{"formula": "half-Heusler ZrNiGe", "sg": "F-43m", "xc": "MS2", "calculated bandgap energy [eV]": 0.73}
{"formula": "NaInO2", "sg": "R-3m", "case": "+1.2% biaxial strain in the (0001) plane", "xc": "GGA-PBEsol", "εzz (z normal to the (0001) plane) [%]": -0.751}
{"formula": "indium(I) iodide", "sg": "Cmcm, orthorhombic", "experiment": "a = 4.763, b = 12.781, c = 4.909 Å (diffraction, on the paper's own axes), density 5.3 g/cm³", "xc": "r²SCAN", "a [Å]": 4.878, "b [Å]": 12.87, "c-axis lattice parameter [Å]": 4.812, "ρ_calc [g cm⁻³]": 5.314, "mean NN distance [Å]": 3.222}
{"formula": "wurtzite boron nitride", "experiment": "Knoop hardness 3400 kgf/mm² (wurtzite), longitudinal speed of sound 16000 m/s (wurtzite, orientational average, inelastic X-ray scattering), transverse speed of sound 11450 m/s (wurtzite, orientational average, inelastic X-ray scattering), Debye temperature 1400 K (wurtzite, 300 K); BN (F-43m): Poisson's ratio 0.12 (single crystal, dense-aggregate value from single-crystal elastic constants)", "xc": "PET-OMAD-S (machine-learned potential)", "c44 [GPa]": 313.9, "Poisson's ratio (Hill)": 0.129, "calculated Vickers hardness (empirical relation) [GPa]": 54.45, "polycrystalline longitudinal sound velocity [km/s]": 15.53, "isotropic aggregate VS [km/s]": 10.14, "Debye temperature ΘD from the average sound velocity [K]": 1834}
{"formula": "zincblende cadmium telluride", "sg": "F-43m, cubic", "experiment": "electron mass 0.11 m_e (298 K)", "xc": "GGA-PBE", "average electron effective mass [m_e]": 0.05}
{"formula": "Na4H3I", "sg": "Pm-3m", "xc": "PET-OMAD-S (machine-learned potential)", "remark": "doubtful: the cell and its end members may not have kept one structure", "mixing energy relative to NaI and NaH in the Fm-3m structure [meV/atom]": 199.4}
{"formula": "chalcopyrite NaPN2", "sg": "I-42d, tetragonal", "xc": "HSE06@PBE", "calculated bandgap energy [eV]": 6.14}
{"formula": "boron phosphide", "sg": "F-43m, cubic", "case": "cell parameters taken from BAs", "experiment": "unstrained BP (F-43m): band gap 2.0 eV (298 K)", "xc": "GW (G0W0 from PBE)", "calculated bandgap energy [eV]": 2.15}
{"formula": "zincblende indium phosphide", "sg": "F-43m, cubic", "experiment": "a = 5.869 Å (sphalerite, 291.15 K), density 4.78 g/cm³ (zincblende)", "xc": "GGA-PBEsol", "a [Å]": 5.874, "ρ_calc [g cm⁻³]": 4.779, "mean NN distance [Å]": 2.543}
{"formula": "HfZr2C3", "sg": "P-3m1, trigonal", "case": "cell parameters taken from HfTa2C3", "xc": "AM05", "calculated bandgap energy [eV]": 0.00}
{"formula": "3C-silicon carbide", "case": "-1% uniaxial strain parallel to [001]", "experiment": "unstrained SiC (3C, F-43m): smallest direct gap 6.0 eV (298 K)", "xc": "HSE", "calculated lowest direct band-gap energy E_dir [eV]": 5.760}
{"formula": "boron thiophosphate", "sg": "I-4, tetragonal", "xc": "PET-OMAD-S (machine-learned potential)", "isotropic shear modulus μ (Hill approximation) [GPa]": 31.23, "VRH-averaged elastic modulus E [GPa]": 75.40, "c11 [GPa]": 90.12, "c12 [GPa]": 7.53, "c13 [GPa]": 30.07, "c33 [GPa]": 70.76}
{"formula": "Hf2CO", "sg": "P-3m1, trigonal", "case": "cell parameters taken from Hf2CN", "xc": "GGA-PBEsol", "resistivity–mean free path product in the basal plane [10⁻¹⁶ Ω m²]": 30.38, "(ρλ)_c [10⁻¹⁶ Ω m²]": 11.47}
{"formula": "MgZn2O3", "sg": "I-4m2, tetragonal", "case": "+4.5% uniaxial strain parallel to [001]", "xc": "PBE+D3(BJ)", "volume [Å3/atom]": 12.1}
{"formula": "NaLi2Sb", "sg": "Fm-3m, cubic", "xc": "HSEsol", "calculated lowest direct band-gap energy E_dir [eV]": 2.500}
{"formula": "YNiSb", "sg": "F-43m", "case": "-1.5% uniaxial strain along [001]", "xc": "GW (G0W0 from PBE)", "calculated bandgap energy [eV]": 0.81}
{"formula": "CdAs2", "sg": "I4122", "case": "at 1 GPa", "xc": "GGA-PBE", "volume [Å3/atom]": 25.9}
{"formula": "zincite (zinc oxide)", "experiment": "band gap 3.37 eV (wurtzite, bulk)", "xc": "GGA-PBE", "calculated bandgap energy [eV]": 0.80}
{"formula": "NiAgRu2", "sg": "I4/mmm, tetragonal", "xc": "GGA-PBEsol", "formation energy [eV atom⁻¹]": 0.50}
{"formula": "hexagonal sodium antimonide", "sg": "P6_3/mmc, hexagonal", "case": "under biaxial strain of +1% in the (0001) plane", "xc": "rSCAN", "average electron effective mass [m_e]": 0.10}
{"formula": "LuRh3B", "sg": "Pm-3m", "experiment": "volume 14.16 Å³/atom (diffraction)", "xc": "vdW-DF", "volume [Å3/atom]": 15.1}
{"formula": "calcium metatantalate", "sg": "P-31m, trigonal", "xc": "GGA-PBEsol", "average electron effective mass [m_e]": 1.32}
{"formula": "palladium(II) fluoride", "sg": "P4_2/mnm, tetragonal", "case": "cell parameters taken from ZnF2", "xc": "GGA-PBE", "DOS near EF (about ±0.2 eV) [states/eV per atom]": 0.730}
{"formula": "MoPt", "sg": "Pmma, orthorhombic", "xc": "PW91+SOC", "mean Fermi speed [10⁵ m/s]": 3.555}